Simulation summary

Within DFT-r2SCAN, TiSiC2 (R3m) (under biaxial strain of -0.75% in the (0001) plane) is found to have an energy relative to the unstrained cell of 2.111 meV/atom and a mean in-plane stress, positive in tension of -3.213 GPa. Within DFT (LDA), tungsten (-3% equibiaxial strain in (001), other strain components zero) is found to have a resistivity times mean free path, ρλ (in the basal plane) of 6.565 10⁻¹⁶ Ω m² and a resistivity times mean free path, ρλ (along c) of 6.881 10⁻¹⁶ Ω m². Li2PdGa intermetallic (F-43m) was studied in DFT-r2SCAN, where its volume equals 13.8 Å³/atom. calcium cyanamide (R-3m) (under 10 GPa pressure) was studied in HSE06@PBE, where its calculated smallest direct gap equals 5.630 eV. cristobalite-like boron phosphate (under biaxial strain of +2% in the (100) plane) was studied in DFT-PBEsol, where its volume equals 11.1 Å³/atom. In experiments on unstrained BPO4 (I-4), the volume is 10.38 Å³/atom (diffraction). TiLi2Al (Fm-3m) was studied in DFT-r2SCAN, where its phonon-limited resistivity at 300 K equals 54.1 μΩ cm. Nb2CN (P3m1) was studied in DFT-PBEsol, where its volume equals 13.4 Å³/atom. Within DFT-PBE, hcp rhenium (P63/mmc) (under 4 GPa pressure) (remark: without LO-TO splitting) is found to have a top optical phonon of 114 cm-1. Ti3Ni2 intermetallic (P-3m1) was studied in SevenNet-l3i5 (machine-learned potential), where its lowest optical phonon at the zone centre (negative if imaginary) equals 119.0 cm⁻¹. the hafnium tungsten niobium nitride HfWNb2N4 (P-6m2) was studied in DFT-PBEsol, where its lowest optical phonon at the zone centre (negative if imaginary) equals 78.21 cm⁻¹, its resistivity from phonons at 300 K (in the basal plane) equals 30.47 μΩ cm, its resistivity from phonons at 300 K (along c) equals 142.4 μΩ cm, its electron-phonon coupling constant λ equals 0.548 and its electrons' mean free path at 300 K equals 3.993 nm. anatase titanium dioxide (under 2.5 GPa pressure) was studied in GW (G0W0 from PBE), where its calculated band gap equals 3.58 eV. Experimentally, TiO2 (anatase, I41/amd) at ambient pressure has a band gap of 3.2 eV (bulk value). Within DFT-r2SCAN, AlB2-type HfB2 (P6/mmm) (at 5 GPa) is found to have a phonon-limited resistivity at 300 K of 4.6 μΩ cm. In experiments on HfB2 (P6/mmm) at ambient pressure, the resistivity is 10 μΩ cm. Within DFT-PBEsol, zinc telluride is found to have a mean electron mass of 0.09 m_e. In the lab, it shows an electron mass of 0.13 m_e. Li2RhAl intermetallic (F-43m) was studied in DFT (LDA), where its volume equals 12.8 Å³/atom. When it is measured, the volume is 13.57 Å³/atom (diffraction). the tantalum vanadium molybdenum phosphide TaVMoP3 (P-6) was studied in DFT-PBEsol (remark: doubtful), where its electron-phonon coupling constant λ equals 0.220. zinc-blende BP (F-43m) was studied in WC, where its volume equals 11.8 Å³/atom. In experiments on BP (F-43m), the volume is 11.68 Å³/atom (diffraction). Within DFT-PBEsol, Hf2Pd (I4/mmm) (+1% biaxial strain in the (001) plane) is found to have a lowest optical phonon at the zone centre (negative if imaginary) of 114.7 cm⁻¹, a resistivity from phonons at 300 K (in the basal plane) of 14.67 μΩ cm, a resistivity from phonons at 300 K (along c) of 16.56 μΩ cm, an electron-phonon coupling constant λ of 0.315 and an electrons' mean free path at 300 K of 8.897 nm. Within PW91, metacinnabar (mercury sulfide) is found to have a calculated band gap of 0.00 eV. Measurements on HgS (F-43m) find an optical gap of 0.54 eV (film, absorption edge from transmission and reflection). Within DFT (LDA), NiAs-type IrSn (under biaxial strain of -1.6% in the (0001) plane) is found to have a density of states within about 0.2 eV of the Fermi level of 0.369 states/eV per atom and a mean Fermi velocity of 8.370 10⁵ m/s. Within DFT-PBEsol, delafossite AgInO2 (R-3m) (at 5 GPa) is found to have a change in volume of -3.829 %. cadmium telluride (under biaxial strain of -0.5% in the (001) plane) was studied in DFT-PBE, where its volume equals 35.7 Å³/atom. Measurements on unstrained CdTe (F-43m) find a volume of 34.01 Å³/atom (diffraction). Within DFT (LDA), NaCl-type strontium selenide (remark: without LO-TO splitting) is found to have a top optical phonon of 144 cm-1. Measurements on SrSe (Fm-3m) find a zone-centre TO phonon of 141 cm⁻¹. Within DFT-PBE, Nb2CAs MAX phase is found to have a density of states within about 0.2 eV of the Fermi level of 0.360 states/eV per atom. Within DFT-PBEsol, palladium ditelluride (P-3m1) (under biaxial strain of -2.4% in the (0001) plane) (remark: without LO-TO splitting) is found to have a top optical phonon of 190 cm-1.